Calculated properties

1. tetragonal BaO2: GAM atomic volume 17.4 Å³ per atom [experiment: volume = 16.33 Å³/atom (diffraction)]
2. pyrite-type MgSe2 [Pa-3]: DFT-PBEsol atomic volume 22.1 Å³ per atom
3. Mn3HgTe4 [P1], -1.5% uniaxial strain along [010]: HSE12s atomic volume 33.5 Å³ per atom
4. La2YGa [P4/mmm]: HSE12+SOC atomic volume 29.6 Å³ per atom
5. Au2HgGeS2Te2 [C2]: DFT-r2SCAN atomic volume 29.0 Å³ per atom
6. ordered MgS0.5Se0.5 [R-3m], -2% biaxial strain in the (0001) plane: DFT (LDA) atomic volume 18.0 Å³ per atom
7. ordered Mg0.5Zn0.5Ga2O4 [F-43m]: DFT-r2SCAN atomic volume 10.4 Å³ per atom
8. TlAu2Sb [Pm]: DFT-PBEsol atomic volume 22.2 Å³ per atom